vdW-DF-C09 predicts that Ta$_{2}$W$_{2}$Mo (C2/m, No. 12) has a theoretical E$_{gap}$ of 0.00 eV.
mBEEF gives Ti$_{4}$MoWC$_{4}$ (Pm, No. 6) (biaxially strained by -0.75% in the (001) plane) a theoretical E$_{gap}$ of 0.00 eV.
PBE0 gives CaPtAs$_{2}$O$_{8}$ (C2/m, No. 12) (biaxially strained by +2% in the (001) plane) a theoretical E$_{gap}$ of 3.97 eV.
r²SCAN predicts that BaMg$_{2}$Zn$_{2}$ (Cmmm, No. 65) has a theoretical E$_{gap}$ of 0.00 eV.
CAM-B3LYP gives wurtzite GaP a theoretical E$_{gap}$ of 4.84 eV. In experiments on GaP (P63mc), the band gap is 2.19 eV (nanostructure, film, 10 K, photoluminescence excitation).
r²SCAN predicts that Sr$_{2}$TiSnO$_{6}$ (I4/m, No. 87) has a theoretical E$_{gap}$ of 3.60 eV.
HSE gives Cd$_{2}$HgSe$_{2}$Te (P3m1, No. 156) a theoretical E$_{gap}$ of 0.44 eV.
HSE03 gives Sc$_{2}$InN (P6$_{3}$/mmc, No. 194) a theoretical E$_{gap}$ of 0.00 eV.
r2SCAN+SOC predicts that BaCaSb$_{2}$N$_{2}$ (P$\bar{4}$m2, No. 115) has a theoretical E$_{gap}$ of 0.00 eV.
HSE gives Ga$_{2}$SbB$_{2}$P$_{5}$ (Cm, No. 8) a theoretical E$_{gap}$ of 0.94 eV.
vdW-DF-cx gives HfH$_{2}$Se$_{2}$ (C2/m, No. 12) a theoretical E$_{gap}$ of 0.54 eV.
QSGW predicts that BeH2 (I-42d) has a theoretical E$_{gap}$ of 8.24 eV.
revTPSS predicts that L12 Pd$_{3}$Sn (Pm$\bar{3}$m, No. 221) has a theoretical E$_{gap}$ of 0.00 eV.
r2SCAN0 gives Zn3S2Se (I-4m2) (-1.5% biaxial strain in the (100) plane) a theoretical E$_{gap}$ of 3.96 eV.
GW (G₀W₀@HSE06) gives β-TeO$_{3}$ (-0.8% strain applied along the [0001] axis) a theoretical E$_{gap}$ of 3.97 eV. When unstrained TeO3 (VF3-type rhombohedral (phase I, beta-TeO3), R-3c) is measured, the band gap is 3.25 eV (powder).
LDA gives WRu$_{2}$Ir (P4/mmm, No. 123) a theoretical E$_{gap}$ of 0.00 eV.
HSE gives SrMg$_{2}$AsP (P$\bar{3}$m1, No. 164) (SL with (m, n) = (2, 2)) a theoretical E$_{gap}$ of 1.94 eV.
DD-r2SCANH gives C (Fd$\bar{3}$m, No. 227) (-1.2% strain applied along the [111] axis) a theoretical E$_{gap}$ of 5.61 eV. When unstrained C (diamond II, Fd-3m) is measured, the band gap is 5.47 eV.
r²SCAN predicts that NbAu$_{2}$Zn$_{3}$ (P4/mmm, No. 123) has a theoretical E$_{gap}$ of 0.00 eV.
DD-r2SCANH gives Cs$_{2}$BaCaZnSe$_{4}$ (Cm, No. 8) (biaxially strained by +1% in the (010) plane) a theoretical E$_{gap}$ of 3.45 eV.
GGA-PBEsol predicts that hexagonal La2O3 (P-3m1) (+3.6% shear strain between [1-100] and [0001]) has a theoretical E$_{gap}$ of 3.74 eV. Experimentally, unstrained La2O3 (P-3m1) has a band gap of 6.0 eV (indirect, approximate).
HSE predicts that BaNi (P63/mmc) has a theoretical E$_{gap}$ of 0.00 eV.
HSE predicts that ScCdAlO$_{4}$ (R3m, No. 160) has a theoretical E$_{gap}$ of 3.67 eV.
evGW0@r2SCAN predicts that ordered In$_{0.25}$Al$_{0.75}$P (P$\bar{4}$m2, No. 115) has a theoretical E$_{gap}$ of 2.36 eV.